Calculated properties

Task: estimate the GLLB-SC result for an ultrathin sheet of PtTeSe.
Answer: theoretical VBM–CBM gap 1.37 eV

Q: What does HSE06@PBE give for an ultrathin sheet of BiSbSeTe2 (R3m, rhombohedral) (1 monolayer)?
A: The theoretical VBM–CBM gap is 1.12 eV.

Q: What does r2SCAN give for a thin film exposing the (110) face of InP (approximately 8 Å thick, with Sb on the outermost P sites)?
A: The theoretical VBM–CBM gap is 0.86 eV.

Q: What does HSE06 give for an ultrathin sheet of Bi3SbSeTe5 (Cm, monoclinic) (3 ML)?
A: The theoretical VBM–CBM gap is 0.58 eV.

Task: estimate the PBE result for SrTiO3 (R3m, rhombohedral).
Answer: theoretical VBM–CBM gap 2.12 eV
In the lab, SrTiO3 (perovskite, Pm-3m) shows a band gap of 3.3 eV.

Q: What does PBE give for HfTiW2O8 (P1)?
A: The theoretical VBM–CBM gap is 0.00 eV.

Task: estimate the HSEsol result for ScZnAlO4 (R3m).
Answer: theoretical VBM–CBM gap 4.13 eV

Task: estimate the PBEsol result for AgPAsI (Pmm2, orthorhombic).
Answer: theoretical VBM–CBM gap 0.00 eV

Task: estimate the PBE result for B2NP (R3m, rhombohedral).
Answer: theoretical VBM–CBM gap 0.19 eV

Task: estimate the PBE+D3(BJ) result for an ultrathin sheet of LuLaTe6 (Amm2, orthorhombic) (2 ML).
Answer: theoretical VBM–CBM gap 0.00 eV

Task: estimate the HSE06@PBE result for an ultrathin sheet of PbI2 (Cmce, orthorhombic) (3 ML).
Answer: theoretical VBM–CBM gap 2.98 eV
Measurements on PbI2 (R-3m) find a band gap of 2.98 eV (film, 1 layer, scanning tunnelling spectroscopy).

Task: estimate the PW91 result for AuPdSn2 (P-3m1, trigonal).
Answer: theoretical VBM–CBM gap 0.00 eV

Q: What does HSE03 give for rocksalt AgCl(001) (slab thickness = 5.4 Å)?
A: The theoretical VBM–CBM gap is 2.58 eV.
In experiments on bulk AgCl (face-centred cubic, Fm-3m), the band gap is 3.3 eV.

Task: estimate the HSE06+D3(BJ) result for the (11-20) surface of Al2GaP2As (P3m1) (5.9 Å film).
Answer: theoretical VBM–CBM gap 1.09 eV

Q: What does PBE0@PBE give for Pb3Se2Te(110) (I4/mmm, tetragonal) (slab thickness = 6.2 Å)?
A: The theoretical VBM–CBM gap is 2.06 eV.

Task: estimate the HSE06+D3(BJ) result for Sc2S2Se(100) (I-4m2, tetragonal) (slab thickness = 5.7 Å) (remark: doubtful: the run may have ended in a false, metastable or unconverged electronic or spin state).
Answer: theoretical VBM–CBM gap 0.18 eV

Q: What does HSEsol give for Ga2BSbAs2 (P3m1)?
A: The theoretical VBM–CBM gap is 1.41 eV.

Q: What does HSE06@PBE give for Si5GeC6 (P31m, trigonal)?
A: The theoretical VBM–CBM gap is 1.31 eV.

Q: What does PW91 give for ScSnSe2I (I-4m2)?
A: The theoretical VBM–CBM gap is 0.70 eV.

Q: What does PBE+D4 give for Hg4TeSe3 (P-43m, cubic)?
A: The theoretical VBM–CBM gap is 0.00 eV.

Q: What does LDA give for Sb3GaSe4Te2 (Cm, monoclinic) (remark: doubtful: the gap is so narrow that the bands may be crossed or inverted)?
A: The theoretical VBM–CBM gap is 0.09 eV.

Q: What does PBEsol+D3(BJ) give for Li3Mg2 (C2/m, monoclinic)?
A: The theoretical VBM–CBM gap is 0.00 eV.

Q: What does PBEsol give for the (110) surface of Mn2ZnAl (P4/mmm) (3.9 Å film)?
A: The theoretical VBM–CBM gap is 0.00 eV.

Q: What does r2SCAN give for InGaAlP3 (P3m1)?
A: The theoretical VBM–CBM gap is 1.40 eV.

Q: What does PBEsol+D3(BJ) give for an ultrathin sheet of In4Ga2Se3S3?
A: The theoretical VBM–CBM gap is 1.79 eV.

Q: What does PBEsol give for SnGeTe2(010) (Cm, monoclinic) (slab thickness = 4.3 Å)?
A: The theoretical VBM–CBM gap is 0.46 eV.

Q: What does r2SCAN+D3(BJ) give for a sheet of Sb2SeTe2 (R3m) (2 layers)?
A: The theoretical VBM–CBM gap is 0.48 eV.
In experiments on bulk Sb2SeTe2 (alloy, R-3m), the band gap is 0.42 eV (98 K, FTIR).

Task: estimate the r2SCAN result for Ca2SiCO6 (R32, rhombohedral).
Answer: theoretical VBM–CBM gap 4.52 eV

Task: estimate the PBEsol result for B1 CsF(110) (slab thickness = 12.6 Å).
Answer: theoretical VBM–CBM gap 4.49 eV
Experimentally, bulk CsF (NaCl structure, Fm-3m) has a band gap of 9.8 eV.

Q: What does LDA give for LiNbO3-type LiTaO3?
A: The theoretical VBM–CBM gap is 3.59 eV.
Experimentally, LiTaO3 (R3c) has a band gap of 4.7 eV.

Task: estimate the HSE06 result for an ultrathin sheet of SnSb2Te4 (R-3m, rhombohedral) (2 ML).
Answer: theoretical VBM–CBM gap 0.65 eV

Q: What does HSE06@PBE give for an ultrathin sheet of delta-GaSe (3 ML)?
A: The theoretical VBM–CBM gap is 1.97 eV.
In experiments on GaSe (P63mc), the band gap is 3.5 eV (film, 1 layer, 77 K, scanning tunnelling spectroscopy).